Computed values

Task: estimate the PBEsol result for TaVO₅ [P2₁/m] (+0.5% uniaxial strain along [100]).
Answer: lattice constant a 3.917 Å, unit cell dimension b 3.716 Å, cell parameter along the c axis 12.38 Å, mass per unit volume 5.749 g/cm^3, average nearest-neighbor distance 1.799 Å and distance from tantalum to the closest atom in its first coordination shell 1.870 Å

Task: estimate the GFN1-xTB (tight binding) result for beta-tin Ge [I4₁/amd].
Answer: volume per atom 19.2 A^3/atom
Experiment gives Ge (Fd-3m) a volume of 22.64 Å³/atom (298 K, diffraction).

Task: estimate the PBE result for Nb₃Ga [Pm3̄m] (on the lattice of Nb3Si) (remark: doubtful: the k-mesh, or the interpolation on it, may be too coarse).
Answer: average DOS within approximately ±0.2 eV of the Fermi level 1.105 states/eV per atom and Fermi velocity averaged over the Fermi surface 3.441 10⁵ m/s

Task: estimate the r²SCAN result for Pb₃ZnS₂Se₂ [Cm].
Answer: average of the 4 shortest interatomic distances from the Pb site 2.911 Å

Task: estimate the PBEsol result for L12 Ni₃Ge (at 4 GPa) (remark: without LO-TO splitting).
Answer: ω_max(Γ) 309 cm^-1

Q: What does optB88-vdW give for wurtzite CdSe [P63mc] (+3% uniaxial strain along [0001])?
A: The strain energy is 4.730 meV/atom and the uniaxial stress (+ tensile, − compressive) is 1.668 GPa.

Q: What does PET-OMAD-S+D3(BJ) (machine-learned potential) give for a sheet of BiSbSe3 (+1.5% biaxial strain in its plane)?
A: The lowest zone-centre optic mode frequency (negative when imaginary) is 45.88 cm^-1.

Q: What does MACE-MPA-0 (machine-learned potential) give for Sr₂NbZrS₂O₄ [I4/m] (remark: without LO-TO splitting)?
A: The ω_max(Γ) is 621 cm^-1.

Task: estimate the GFN1-xTB (tight binding) result for SbB5N6 [Amm2].
Answer: volume per atom 10.5 A^3/atom

Q: What does PBEsol give for HfCrN₂ [P3m1] (on the lattice of HfWN2)?
A: The net spin moment is 0.62 μ_B/atom.

Q: What does HSE06@PBE give for LuGaYN₃ [Imm2] (at 3 GPa)?
A: The calculated Eg is 2.26 eV.

Q: What does SevenNet-l3i5 (machine-learned potential) give for MnNiSb [F4̄3m] (on the lattice of MnPtSb)?
A: The lowest zone-centre optic mode frequency (negative when imaginary) is 106.0 cm^-1.

Q: What does rev-vdW-DF2 give for Ga₃B₃N₄As₂ [P3m1] (on the lattice of Ga3B3N4P2)?
A: The average nearest-neighbor distance is 1.915 Å and the average distance from the As site to its first coordination shell is 2.726 Å.

Q: What does PET-OMAD-S (machine-learned potential) give for Ba₂HfPbO₆ [P4/mmm]?
A: The volume per atom is 15.0 A^3/atom.

Task: estimate the r²SCAN result for a two-dimensional structure of InGe₂SbS₅ (remark: doubtful).
Answer: conduction band minimum below the vacuum level 4.48 eV

Q: What does PBEsol give for La2MnAlO6 [P4/mmm] (at 4 GPa) (remark: doubtful)?
A: The spin polarization near the Fermi level is -54.70 %.

Q: What does PBE+D3(BJ) give for ReSSe [P3̄m1]?
A: The average DOS within approximately ±0.2 eV of the Fermi level is 0.648 states/eV per atom, the isotropic shear modulus μ (Hill approximation) is 29.33 GPa, the VRH Young's modulus is 74.54 GPa, the elastic stiffness coefficient c11 is 123.2 GPa, the elastic stiffness coefficient c12 is 4.28 GPa and the elastic stiffness coefficient c13 is 41.07 GPa.

Q: What does PBEsol give for CuCoSe₂ [P3m1] (remark: not the ground state)?
A: The volume per atom is 19.5 A^3/atom.

Q: What does PET-OMat-S (machine-learned potential) give for HfWN₂ [Imm2]?
A: The E_f is -0.86 eV atom⁻¹.

Q: What does PET-MAD-S 1.6 (machine-learned potential) give for Ag₂Tl₂AsCl [Pmn2₁] (+1% uniaxial strain along [001])?
A: The strain energy is 0.189 meV/atom and the uniaxial stress (+ tensile, − compressive) is 0.236 GPa.

Task: estimate the PBEsol result for rock-salt KF.
Answer: lattice constant a 5.299 Å, mass per unit volume 2.594 g/cm^3 and average nearest-neighbor distance 2.649 Å
Measurements on KF (Fm-3m) find a = 5.35 Å (single crystal) and a density of 2.5 g/cm³ (given as relative density).

Task: estimate the LDA result for antifluorite K2O [Fm-3m] (+0.8% uniaxial strain along [111]).
Answer: calculated minimum direct band gap 3.059 eV

Task: estimate the r²SCAN result for wurtzite GaN [P6₃mc] (-0.5% biaxial strain in the (0001) plane).
Answer: volume per atom 11.6 A^3/atom
When unstrained GaN (P63mc) is measured, the volume is 11.52 Å³/atom (diffraction).

Q: What does TPSS give for rutile (TiO₂)?
A: The lowest zone-centre optic mode frequency (negative when imaginary) is 126.1 cm^-1.